Fe3Au5 [P2/m, monoclinic] by EAM (force field) -> polycrystalline shear modulus in the Voigt-Reuss-Hill approximation 43.97 GPa, isotropic Young's modulus in the Voigt–Reuss–Hill (VRH) scheme 121.1 GPa, highest Γ-point phonon frequency of the simulation cell 193.5 1/cm
cubic SrTiO3 [Pm-3m] by r2SCAN -> polycrystalline shear modulus in the Voigt-Reuss-Hill approximation 122.2 GPa, isotropic Young's modulus in the Voigt–Reuss–Hill (VRH) scheme 301.6 GPa, elastic constant C11 352.3 GPa, elastic constant C12 107.7 GPa, elastic constant C44 122.1 GPa; vs experiment: shear modulus = 116.8 GPa, Young's modulus = 285 GPa, C11 = 318.1 GPa (single crystal, 293 K, ultrasonic), C12 = 102.7 GPa (cubic, single crystal, 298 K), C44 = 124 GPa (single crystal)